DFT results

1. CdBrI, sheet, +1.6% biaxial strain in its plane: DFT-PBE (remark: doubtful) ionisation energy 6.8 eV
2. ordered CdS0.2Se0.4Te0.4 [R3m], under uniaxial strain of -0.5% in the [0001] direction: Stillinger-Weber (force field) strain energy E_s 0.178 meV per atom, longitudinal stress in uniaxial tension (+) or compression (−) -0.388 GPa
3. O3PbTi [R3m]: DFT-PBE minimum optical phonon frequency ω_min at the Γ point (imaginary modes negative) 64.48 cm⁻¹
4. AuGa2 [Fm-3m]: DFT-PBEsol elastic constant C44 26.04 GPa, ν_VRH 0.399, polycrystalline longitudinal sound velocity 3.356 km/s, transverse sound velocity v_t of the polycrystalline aggregate 1.374 km/s, θ_D from elastic constants 174.2 K; vs lab value: Debye temperature = 140 K (from 197Au recoil-free fraction, Mössbauer recoil-free fraction)
5. thiospinel CuS4V2: PET-OMat-S (machine-learned potential) cell volume per atom 17 Å3/atom
6. KGaHg2 [F-43m]: DFT-PBEsol formation energy from the elements 0.0 eV/atom
7. AlN, sheet: HSE06@PBE computed bandgap energy 4.0 eV
8. fluorite-type F2Mg [Fm-3m]: PBEsol+D3(BJ) computed bandgap energy 6.2 eV; vs lab value: F2Mg (P42/mnm): optical gap = 11.8 eV (single crystal)
9. GaB12C2 [R-3m], +2.4% uniaxial strain along [0001], other dimensions held: DFT-PBEsol strain energy E_s 5.888 meV per atom, longitudinal stress in uniaxial tension (+) or compression (−) 10.45 GPa
10. Cd2Zn3S3Te2 [R3m], -1% biaxial strain in the (11-20) plane: Stillinger-Weber (force field) strain energy E_s 2.048 meV per atom, average in-plane normal stress (+ tensile, − compressive) -1.327 GPa
11. SnSSe, sheet: DFT-r2SCAN computed bandgap energy 0.4 eV
12. GeSb2S4, sheet, -0.5% biaxial strain in its plane: DFT (LDA) (remark: doubtful) ionisation energy 6.2 eV
13. rock-salt HLi, under uniaxial strain of -0.8% in the [111] direction: DFT-PBEsol cell parameter a 3.964 Å, ρ 0.848 g/cc, nearest-neighbor distance averaged over all atoms 1.982 Å, shortest center-to-vertex distance in the H coordination polyhedron 1.982 Å, d_max from H to its first coordination shell 1.982 Å, mean ε_trans 0.047 %; vs lab value: unstrained HLi (Fm-3m): a = 4.083 Å (298 K, X-ray diffraction), density = 0.775 g/cm³ (single crystal, 298 K, 7Li isotope)
14. Cu2SSe [P3m1]: rSCAN DOS within ~0.4 eV of E_F 0.341 states/eV per atom
15. CoPtW2 [Pmm2]: WC (remark: doubtful: it includes the strain energy of another functional's geometry) formation energy from the elements -0.1 eV/atom
16. ordered Sc0.5Ga0.5N [R-3m]: DFT (LDA) minimum optical phonon frequency ω_min at the Γ point (imaginary modes negative) 136.2 cm⁻¹